Calculated properties

CdC2Se2 (Pc, monoclinic) by PET-OMAD-S (machine-learned potential) → heat of formation 0.84 eV atom⁻¹
2H-CuGaO2 (P63/mmc) by MACE-MPA-0 (machine-learned potential) (remark: without LO-TO splitting) → highest phonon wavenumber at q = 0 (without LO–TO splitting) 663 1/cm [lab value: CuGaO2 (rhombohedral delafossite, R-3m): highest zone-centre phonon 729 cm⁻¹ (Raman spectroscopy)]
L10 FePt (P4/mmm) by rSCAN → magnetization M 1.77 Bohr magnetons per atom [lab value: net moment 1.7 μB/atom]
Mn2Cu2PAs (P4mm, tetragonal) by PBEsol → near-Fermi-level density of states (DOS, window half-width ≈ 0.2 eV) 0.331 states/eV per atom, highest spin moment of any atom 2.787 μB
MoKS2 (P-1, triclinic), ε_[100] = -2%, uniaxial by PBEsol → longest S–neighbour distance in the first coordination sphere 2.608 Å, average transverse strain 0.471 %
NiPtSi2 (Pmn21, orthorhombic), ε_[010] = +3%, uniaxial by PBE → volume per atom 14.0 Å³ per atom
Li2PdBr4 (P4/mmm) by PBEsol → lowest zone-center optical phonon frequency (negative if imaginary) -110.3 1/cm
Mo2WZrN4 (P-3m1, trigonal), biaxially strained by -1.5% in the (11-20) plane, cell otherwise fixed by PBE → mean in-plane stress σ∥ (positive = tensile) -12.97 GPa